DFT results

Experimentally, N2 (Pa-3) has an optical gap of 8.5 eV (film, 6 K, VUV absorption). Within PBE0, N (space group Immm, #71) is found to have a computed band gap of 10.05 eV.